HfTiO$_4$ (No. 115), 3 GPa | r²SCAN (remark: doubtful) | electron effective mass m*: 1.17 m_e
CsNaNiF6 (F-43m) | MACE-MPA-0 (machine-learned potential) | minimum optical phonon frequency ω$_{min}$ at the Γ point (imaginary modes negative): -93.67 cm-1
ScFe3Pt3P4 (Amm2), spins ferromagnetic | PBEsol (remark: doubtful: it includes the strain energy of another functional's geometry) | formation energy from the elements: -0.73 eV per atom
RbCuAlN2 (P-4m2), +0.5% biaxial strain in the (001) plane | AM05 | D(E) averaged from about 0.2 eV below to about 0.2 eV above E$_F$: 0.575 states/eV per atom | near-E$_F$ spin polarization: 20.44 % | maximum site-projected spin moment: 0.216 Bohr magnetons
SrSc2PbO6 (R32) | PBE | volumetric mass density: 5.865 g/cm^3 | average nearest-neighbour interatomic distance: 2.112 Å | unit cell dimension a: 5.744 Å | c: 14.29 Å | mean distance d$_{avg}$ of the 3 nearest atoms from the Pb site: 2.134 Å
NaScHf$_2$O$_6$ (No. 25), 3 GPa | PBE | calculated smallest direct gap: 3.533 eV
B$_4$AlSbAs$_4$ (No. 8) | CHGNet 0.3.0 (machine-learned potential) | V/N: 16.6 Å^3/atom
Ba$_3$ZrPb$_2$O$_9$ (No. 164), lattice fixed to that of Ba$_3$ZrTi$_2$O$_9$ | r²SCAN | calculated smallest direct gap: 2.629 eV
Li$_4$In$_2$GaAs (No. 166), +1.6% [11$\bar{2}$0] uniaxial strain | PBE | D(E) averaged from about 0.2 eV below to about 0.2 eV above E$_F$: 0.306 states/eV per atom | strain-induced change in total energy: 0.559 meV atom⁻¹ | uniaxial normal stress (compression negative): 0.495 GPa
Zn$_4$SnSe$_4$Te (No. 160) | rev-vdW-DF2 | calculated smallest direct gap: 0.737 eV
BN, freestanding sheet, uniaxial ε = +2.4% along the shortest lattice translation | HSEsol (remark: doubtful: it includes the strain energy of another functional's geometry) | strain-induced change in total energy: 23.56 meV atom⁻¹
Sc$_2$BiAlO$_6$ (No. 146), -2% [0001] uniaxial strain | WC | V/N: 11.8 Å^3/atom
MgNd2Cu2 (P4/mbm), -0.8% biaxial strain in the (001) plane | PBEsol | strain component in the direction normal to (001): 1.096 %
CuPt-ordered InGaAs$_2$ | PBEsol | unit cell dimension a: 4.156 Å | c: 20.43 Å | volumetric mass density: 5.451 g/cm^3 | average nearest-neighbour interatomic distance: 2.500 Å
Ge$_3$ZrO$_8$ (No. 38) | HSE06@PBE | calculated VBM–CBM gap: 3.49 eV
cubic SrTiO3 (Pm-3m), +1.5% biaxial strain in the (111) plane, other dimensions held | PBEsol | minimum optical phonon frequency ω$_{min}$ at the Γ point (imaginary modes negative): -141.1 cm-1 | mean clamped-ion dielectric constant: 6.418 [experiment: unstrained SrTiO3 (perovskite, Pm-3m): electronic permittivity = 5.2]
Hf2AlAgO6 (P4/mmm) | PBEsol | calculated VBM–CBM gap: 0.00 eV
cubic AlN (No. 216), +2% [001] uniaxial strain | PBE | minimum optical phonon frequency ω$_{min}$ at the Γ point (imaginary modes negative): 626.5 cm-1 | mean clamped-ion dielectric constant: 4.635 | n$_∞$ (orientational average): 2.153 | extraordinary minus ordinary refractive index: -0.003 [experiment: unstrained AlN (wurtzite, P63mc): refractive index = 2.2 (300 K); unstrained AlN (zinc blende, F-43m): electronic permittivity = 4.2]
wurtzite InAs (P63mc), +3% biaxial strain in the (0001) plane, other dimensions held | PBE | minimum optical phonon frequency ω$_{min}$ at the Γ point (imaginary modes negative): 41.78 cm-1
ScTeCl, freestanding sheet, lattice fixed to that of GaTeCl | PW91 | E$_{vac}$ − E$_{VBM}$: 7.20 eV
Si$_5$C$_3$ (No. 6), +2% strain along [100], no Poisson relaxation | rSCAN | D(E) averaged from about 0.2 eV below to about 0.2 eV above E$_F$: 0.127 states/eV per atom
cubic CaVO3 (Pm-3m) | r²SCAN (remark: doubtful) | V/N: 10.9 Å^3/atom
glaserite-type K$_3$NaSe$_2$O$_8$ (No. 164), +1.5% [1$\bar{1}$00] uniaxial strain | PBEsol (remark: without LO-TO splitting) | highest Γ-point phonon frequency: 903 cm-1
CoSe (No. 225), 3 GPa | PBEsol | elastic modulus C$_{44}$: 14.31 GPa | Poisson's ratio ν$_H$ in the Hill approximation: 0.398
CuPt-ordered InGaSb$_2$, under biaxial strain of +2.4% in the (0001) plane | PBE | strain-induced change in total energy: 9.371 meV atom⁻¹ | mean in-plane normal stress in the tension-positive convention: 1.855 GPa
In$_3$P$_2$As (No. 21) | PET-MAD-S 1.6 (machine-learned potential) (remark: without LO-TO splitting) | highest Γ-point phonon frequency: 316 cm-1
HfTiNO (No. 160) | LDA | D(E) averaged from about 0.2 eV below to about 0.2 eV above E$_F$: 0.420 states/eV per atom | mean carrier speed at the Fermi energy: 5.480 10⁵ m/s
In$_4$C$_2$Sn (No. 160) | LDA (remark: doubtful: it includes the strain energy of another functional's geometry) | formation energy from the elements: 0.77 eV per atom
NbWCN (No. 25), biaxially strained by -4.5% in the (010) plane, cell otherwise fixed | rev-vdW-DF2 | D(E) averaged from about 0.2 eV below to about 0.2 eV above E$_F$: 0.115 states/eV per atom | strain-induced change in total energy: 135.3 meV atom⁻¹ | mean in-plane normal stress in the tension-positive convention: -49.31 GPa
In$_2$Te$_3$ (No. 169) | HSE06@PBE | calculated smallest direct gap: 1.495 eV [experiment: In2Te3 (F-43m): smallest direct gap = 1.14 eV (298 K)]
LuGaO3 (P63/mmc) | PBE | electron effective mass m*: 0.31 m_e
KTaO$_3$ (No. 148) | HSE06@PBE | calculated smallest direct gap: 6.590 eV [experiment: KTaO3 (Pm-3m): smallest direct gap = 4.15 eV (295 K, spectroscopic ellipsometry)]